According to PBE+D3(BJ), HfPtS4 in P2/m has an electron band mass of 0.44 mₑ.

According to GGA-PBE, Ti2InCN2 in Cm (uniaxial strain ε = +2% along [100]) (remark: doubtful: the average over energy may be far from the value at the Fermi level itself, and can even change the other way) has a density of states N(E) averaged over approximately E_F ± 0.4 eV of 0.292 states/eV per atom.

At the GGA-PBEsol level, MnFeCoNi in Amm2 (remark: doubtful: it includes the strain energy of another functional's geometry) shows a formation enthalpy of 0.07 eV per atom.

In experiments on Au (Fm-3m), the C11 is 192.44 GPa (single crystal, 296.5 K), the C12 is 157 GPa (fcc, single crystal, 298 K), the Poisson's ratio is 0.42 (hard drawn) and the longitudinal speed of sound is 3.24 km/s (approximate). At the GGA-PBEsol level, Au (remark: doubtful) shows a C11 of 192.8 GPa, a C12 of 166.4 GPa, a Poisson's ratio (Hill) of 0.435 and a longitudinal sound speed in the polycrystalline material of 3.278 km/s.

According to PET-MAD-S 1.6 (machine-learned potential), ordered CsPbCl1.5Br1.5 in P-4m2 (remark: without LO-TO splitting) has a highest Γ-point phonon frequency of 217 1/cm.

According to GGA-PBEsol, ordered Ta0.5Nb0.5Sb in Imm2 ((100) in-plane biaxial strain of -1.6%) has a volume per atom of 20.3 Å3/atom.

In the lab, Ba2CaWO6 (I4/m) shows a volume of 14.81 Å³/atom (diffraction). According to PET-OMAD-S+D3(BJ) (machine-learned potential), Ba2CaWO6 in I4/m has a volume per atom of 14.3 Å3/atom.

At the LDA level, MnRhSb6 in C2/m shows a net magnetic moment μ of 0.25 μB per atom.

At the WC level, Pb2FeHgO4 in P4/mmm (remark: doubtful: it includes the strain energy of another functional's geometry) shows a formation enthalpy of -1.01 eV per atom.

At the PBE+U level, Ag4MnNi3O8 in R-3m shows a net magnetic moment μ of 0.44 μB per atom.

At the GGA-PBE level, a 2D sheet of ScSbSeTe2 (remark: doubtful) shows a VBM depth below vacuum of 5.09 eV.

In the lab, Li2O (Fm-3m) shows a volume of 8.18 Å³/atom (diffraction). At the r2SCAN+D3(BJ) level, Li2O in Pn-3m shows a volume per atom of 11.7 Å3/atom.

At the GGA-PBEsol level, Ir2Sb in Fm-3m shows a lowest zone-centre optic mode frequency (negative when imaginary) of 154.2 1/cm.

At the GGA-PBEsol level, hexagonal Na3Bi in P63/mmc (remark: without LO-TO splitting) shows a highest Γ-point phonon frequency of 182 1/cm.

At the PBE0@PBE level, Cd2SnMgO4 in Pmm2 ((001) in-plane biaxial strain of -1.6%) shows a computed smallest valence-to-conduction band gap at the same k-point of 3.208 eV.

At the PBE+D3 level, Hg in P6/mmm (uniaxial strain ε = -0.8% along [0001]) shows a ⟨v_F⟩ of 10.46 10⁵ m/s.

At the GGA-PBEsol level, ordered W0.5Mo0.5Zn6 in R-3m ((0001) in-plane biaxial strain of -1.5%) shows a net magnetic moment μ of 0.00 μB per atom.

At the PBE+D3(BJ) level, SrPbPI in Pmm2 (in the unit cell of BaPbPI) (remark: without LO-TO splitting) shows a highest Γ-point phonon frequency of 261 1/cm.

At the HSE06@PBE level, PbCaZr2O6 in I-42m shows a computed smallest valence-to-conduction band gap at the same k-point of 4.549 eV.

According to GGA-PBEsol, ErNi4In in F-43m (remark: doubtful) has a net magnetic moment μ of 0.49 μB per atom.

Experimentally, Lu2O3 (Ia-3) has a band gap of 5.79 eV (optical spectra). According to GGA-PBEsol, Lu2O3 in R3m has a computed band-gap energy of 2.60 eV.

According to SevenNet-0 (machine-learned potential), Ti3NbSi8 in Amm2 has a lowest zone-centre optic mode frequency (negative when imaginary) of 96.35 1/cm.

At the GGA-PBEsol level, Ga3As2Sb in I-4m2 shows a volume per atom of 24.6 Å3/atom.

According to PBE+D3(BJ), ordered GaTe0.5Se0.5 in P-3m1 (under biaxial strain of +3.6% in the (0001) plane, other dimensions fixed) has a lowest zone-centre optic mode frequency (negative when imaginary) of 10.52 1/cm.